Computed values

compound	space group	case	expt.	theory	remark	result
monoclinic Al4Zn3Mg3N8	C2	-	-	PBE0	-	calculated smallest direct gap 4.221 eV
monoclinic TiHfB2	P2_1/m	+1% biaxial strain parallel to (001), zero out-of-plane strain	-	SCAN	-	density of states within about 0.2 eV of the Fermi level 0.479 states/eV per atom
Na2PbO2	C2/c	-	-	PBE	-	mean electron mass 0.82 electron masses
monoclinic MgLi4	C2/m	(001) in-plane biaxial strain of +1.5%	-	PBEsol	-	volume 20.6 Å³ per atom
orthorhombic TaTiO4	Cmmm	-1% uniaxial deformation along [010]	-	CHGNet 0.3.0 (machine-learned potential)	-	volume 11.4 Å³ per atom
cubic GaAu2Ag	F-43m	-	-	PBEsol	-	volume 16.7 Å³ per atom
Pd	Fm-3m	-	shear modulus 48 GPa (polycrystal, 298 K), Young's modulus 115 GPa (fcc, 293 K, static), C11 227.1 GPa (single crystal, 300 K), C12 176.1 GPa (fcc)	vdW-DF2	-	density of states within about 0.2 eV of the Fermi level 2.431 states/eV per atom; mean Fermi velocity 2.375 10⁵ m/s; shear modulus (Hill average) 25.13 GPa; Young's modulus (Hill average) 70.22 GPa; elastic constant C11 127.5 GPa; elastic constant C12 107.0 GPa
orthorhombic Cs4Ge3S3	Fmm2	external pressure of 1 GPa	-	r2SCAN	-	volume 35.0 Å³ per atom
monoclinic Ge5Si9	Cm	-	-	Tersoff (force field)	-	bulk modulus 89 GPa
L12 Pt3Fe	Pm-3m	-	-	EAM (force field)	not the ground state; without LO-TO splitting	top optical phonon 203 cm⁻¹
klockmannite CuSe	P6_3/mmc	-	-	PBE	-	density of states within about 0.4 eV of the Fermi level 0.331 states/eV per atom
cubic PbBaO3	-	-	PbBaO3 (C2/m): volume 15.47 Å³/atom (diffraction)	PBE+U	-	volume 16.5 Å³ per atom
rhombohedral CoTiCl6	R3	-	-	r²SCAN+rVV10	doubtful	hole mass (harmonic mean over directions) 4.647 m_e
CuBr2	-	two-dimensional (2D) nanosheet	-	PBE	-	density of states within about 0.2 eV of the Fermi level 1.761 states/eV per atom; largest spin moment on one atom 0.000 μB
rhombohedral SnZnN2	R-3m	-	-	PBE	without LO-TO splitting	top optical phonon 528 cm⁻¹
orthorhombic Os4CdB4Pb	Cmmm	-	-	PBEsol	-	density of states within about 0.2 eV of the Fermi level 0.537 states/eV per atom
trigonal LiNa3S4	P3m1	(0001) in-plane biaxial strain of -1%	-	PBEsol	-	energy relative to the unstrained cell 1.338 meV/atom; mean in-plane stress, positive in tension -0.846 GPa
cubic BiGa	F-43m	in the GaSb lattice	-	PET-MAD-S 1.6 (machine-learned potential)	-	longitudinal speed of sound in a polycrystal 3.510 km/s; transverse speed of sound in a polycrystal 1.747 km/s; elastic Debye temperature 190.1 K
BePr3PS4	P-43m	on the lattice of BePr3PSe4	-	PBEsol	-	density of states at the Fermi level 3.053 states/eV per atom; spin polarisation near the Fermi level 100 %; largest spin moment on one atom 1.959 μB
Ge3Si	P3m1	-	-	PET-MAD-S 1.6 (machine-learned potential)	-	volume 22.1 Å³ per atom
rhombohedral Li5Sb	R32	-	-	PET-MAD-S 1.6 (machine-learned potential)	without LO-TO splitting	top optical phonon 379 cm⁻¹
monoclinic In4AuNi7	P2/m	-	-	SevenNet-l3i5 (machine-learned potential)	-	energy of formation -0.09 eV per atom
ZnV2O6	C2	+0.75% biaxial strain in the (001) plane	-	PBEsol	doubtful	lattice constant a 9.967 Å; density 3.609 g/cm³; longest distance from Zn to its first shell of neighbours 1.946 Å; strain normal to the (001) plane -0.267 %
monoclinic AlGa3O6	Cm	-0.8% uniaxial deformation along [010]	Al0.5Ga1.5O3 (alloy, monoclinic beta, C2/m): band gap 5.15 eV (film, XPS energy loss onset)	PBE	-	calculated band gap 2.44 eV
orthorhombic AlB3Sb4	Amm2	-	-	LDA	-	volume 23.5 Å³ per atom
orthorhombic Cd4Se2STe	Pmm2	-1.5% uniaxial deformation along [100]	-	r²SCAN+D3(BJ)	-	mean electron mass 0.10 electron masses
GeSc2Se2Te2	Imm2	at 2 GPa	-	r2SCAN	-	lattice constant a 5.580 Å; lattice constant b 5.724 Å; lattice constant c 11.20 Å; density 5.343 g/cm³; mean distance to the nearest neighbour 2.681 Å; mean distance from the Sc site to its 6 nearest neighbours 2.809 Å
rhombohedral Nb2LiNaO6	R3	(11-20) in-plane biaxial strain of +1%	-	PBEsol	-	volume 11.5 Å³ per atom
orthorhombic HfGeO4	Cmmm	(001) in-plane biaxial strain of +1%	-	LDA	without LO-TO splitting	top optical phonon 801 cm⁻¹
cubic SnMg4SiO8	F-43m	-	-	HSE06@PBE	-	calculated smallest direct gap 4.982 eV
KLiTa2O6	C2	+1% biaxial strain in the (010) plane	-	LDA	-	mean electron mass 1.98 electron masses
tetragonal Ti2NaCAs	P4mm	-3.6% [100] uniaxial strain, lateral dimensions fixed	-	RPBE	doubtful	density of states within about 0.2 eV of the Fermi level 0.483 states/eV per atom